Simulation summary

crystal; symmetry; case; method; calculated band gap E_g [eV]; measured
GeSiO₄; No. 82; in the SnSiO₄ lattice; PBE0; 7.0; -
CsKAuP; No. 11; at 2 GPa; PBEsol; 0.7; -
Nb₆C₂ON₃; No. 8; -1.2% equibiaxial strain in (001); MS-PBEl; 0.0; -
BeZn₃Te₄; No. 160; shear strain of +2.25% between the [1-100] and [0001] directions; HISS+SOC; 2.6; -
beta-NaFeO2-type magnesium silicon nitride; -; +1.6% equibiaxial strain in (001); MS0; 4.6; unstrained MgSiN2 (Pna21): band gap 5.6 eV (X-ray emission and absorption)
CeScSi; No. 139; -1% equibiaxial strain in (001); PBEsol; 0.0; -
Co₂FeGa; No. 123; -; HISS; 0.0; Co2FeGa (Fm-3m): band gap 0 eV (metallic, no gap)
Ca₃PBr₃; No. 221; uniaxial [001] strain of -1.5%, laterally clamped; LDA; 1.2; -
Al₃PAs₂; No. 25; -; HSE06; 1.9; -
Cd7S4Te3; Imm2; -; SOGGA; 0.5; -
MgSnCu₃Ag; No. 160; -; HSE06; 0.0; -
Hf₄N₄AtBr₃; No. 42; -; LAK; 2.7; -